SevenNet-0 (machine-learned potential) run on fluorite-type CrH₂ (remark: not the ground state) finished: volume = 5.8 Å³/atom
PET-MAD-S 1.6 (machine-learned potential) run on trigonal TaC in P3m1, at a pressure of 4 GPa finished: volume = 13.7 Å³/atom; vs lab value: TaC (Fm-3m) at ambient pressure: volume 11.04 Å³/atom (diffraction)
GGA-PBE run on MnSe in P63/mmc (remark: not the ground state) finished: volume = 19.2 Å³/atom; vs lab value: MnSe (P63mc): volume 24.70 Å³/atom (diffraction)
PBE+D3(BJ) run on trigonal VAsBr in P3m1 finished: volume = 19.4 Å³/atom